DFT results

DFT (PBEsol) gives cubic TiFe<sub>2</sub>O<sub>4</sub> [No. 227] a net magnetization of 1.14 μB per atom. In the lab, it shows a saturation moment per atom of 0.029 μB (ulvöspinel, in a saturating field, approximate; weak net moment of a nominal antiferromagnet).
DFT-LDA gives orthorhombic Mn<sub>2</sub>Sr<sub>2</sub>O<sub>5</sub> [No. 55] (remark: not the ground state) a net magnetization of 0.89 μB per atom.
DFT-LDA gives tetragonal PtNi<sub>4</sub>Fe<sub>3</sub> [No. 139] a net magnetization of 1.31 μB per atom.
DFT (PBEsol) gives monoclinic Bi<sub>2</sub>MnSe<sub>4</sub> [No. 12] (-1.5% (001) biaxial strain, out-of-plane dimension fixed) a net magnetization of 0.71 μB per atom.
DFT (PBEsol) gives rhombohedral Ni<sub>3</sub>Pt [No. 166] (magnetic ordering: ferromagnetic) a net magnetization of 0.57 μB per atom. Experiment gives Ni0.75Pt0.25 (alloy) a saturation moment per atom of 0.44 μB.
DFT (PBE) predicts that IrSnO4 [Cmmm] has a net magnetization of 0.09 μB per atom.
DFT (PBE) gives an atomically thin sheet of VHf<sub>2</sub>Se<sub>6</sub> (in-plane ε<sub>xx</sub> = ε<sub>yy</sub> = +1%) a net magnetization of 0.13 μB per atom.
BLYP predicts that rhombohedral NiFe [No. 166] has a net magnetization of 1.56 μB per atom. In the lab, Fe0.5Ni0.5 (alloy, Fm-3m) shows a saturation moment per atom of 1.56 μB (single crystal, 300 K, disordered, volume magnetization).
HSE06 hybrid DFT gives rhombohedral Ti<sub>2</sub>FeMnO<sub>6</sub> [No. 146] (pressure: 4.5 GPa) a net magnetization of 0.10 μB per atom.
DFT (PBE) predicts that tetragonal MoCrO<sub>6</sub> [No. 123] (cell parameters taken from WMoO<sub>6</sub>) has a net magnetization of 0.04 μB per atom.
DFT (PBE) gives Hf2ZrV2O10 [R3m] a net magnetization of 0.13 μB per atom.
DFT (PBE) gives monoclinic Ga<sub>2</sub>EuS<sub>2</sub>Se<sub>2</sub> [No. 6] (biaxial ε<sub>∥</sub> = +3%, (001) plane) a net magnetization of 1.00 μB per atom.
DFT (PBE) gives monoclinic CdPdMn<sub>2</sub>Sb<sub>2</sub> [No. 6] (remark: doubtful: the cells may differ in a second way, such as a distortion that only some of them made, so their differences needn't come from the stated change) a net magnetization of 0.03 μB per atom.
r2SCAN+rVV10 predicts that orthorhombic Hf<sub>2</sub>FeKO<sub>6</sub> [No. 38] (remark: not the ground state) has a net magnetization of 0.50 μB per atom.
PBE+U gives orthorhombic MnRbOF<sub>3</sub> [No. 55] a net magnetization of 0.50 μB per atom.
DFT (PBE) gives T′-praseodymium cuprate [I4/mmm] (-1% isotropic strain within the (001) plane) a net magnetization of 0.51 μB per atom.
WC predicts that tetragonal PdCo<sub>2</sub> [No. 123] has a net magnetization of 1.42 μB per atom.
vdW-DF-cx gives tetragonal Au<sub>2</sub>Mn [No. 139] (+2.4% (001) biaxial strain, out-of-plane dimension fixed) a net magnetization of 1.36 μB per atom. Measurements on unstrained Au2Mn (tetragonal, I4/mmm) find a saturation moment per atom of 1.13 μB (in a saturating field, field-induced ferromagnetic state, fields up to 300 kOe, pulsed-field magnetization).
DFT (PBE) predicts that orthorhombic PtFeSi [No. 43] has a net magnetization of 0.68 μB per atom.
DFT (PBE) gives FePtPd6 [Cmcm] a net magnetization of 0.67 μB per atom.
DFT-LDA predicts that orthorhombic ZnSn<sub>2</sub>CuO<sub>4</sub> [No. 44] (pressure: 3 GPa) has a net magnetization of 0.00 μB per atom.
DFT (PBE) predicts that FeO [Fm-3m] (+0.5% biaxial strain in the (001) plane) has a net magnetization of 2.00 μB per atom.
DFT (PBEsol) predicts that FeGe2 [P4/mmm] has a net magnetization of 0.00 μB per atom.
r2SCAN meta-GGA gives hexagonal FeCsAs<sub>3</sub>O<sub>9</sub> [No. 188] a net magnetization of 0.29 μB per atom.
WC predicts that ZnCo2Ge [Fm-3m] has a net magnetization of 0.00 μB per atom.
PW91 gives CaCu5-type LaCo5 [P6/mmm] a net magnetization of 1.17 μB per atom. When it is measured, the saturation moment per atom is 1.18 μB (CaCu5 type, 4.2 K).
DFT-LDA predicts that Na6MnCl8 [Fm-3m] (+3% uniaxial strain along [110]) has a net magnetization of 0.33 μB per atom.
DFT-LDA gives orthorhombic NbVO<sub>4</sub> [No. 65] a net magnetization of 0.28 μB per atom.
r2SCAN meta-GGA gives Fe4As [P-43m] a net magnetization of 2.22 μB per atom.
LAK predicts that Nd2O3 [P-3m1] has a net magnetization of 1.20 μB per atom.
HSE06 hybrid DFT gives tetragonal VCdO<sub>3</sub> [No. 99] (cell parameters taken from PbVO<sub>3</sub>) a net magnetization of 0.20 μB per atom. As measured, VCdO3 (Pnma) has a net moment of 0.2 μB/atom (roughly, at 2 K, by SQUID magnetometry, on a polycrystal).
HSE06 hybrid DFT gives Pb2HfRuO6 [P4/mmm] (at 6 GPa) (remark: doubtful: the cells may be in different spin or electronic states, so their differences needn't come from the stated change) a net magnetization of 0.21 μB per atom.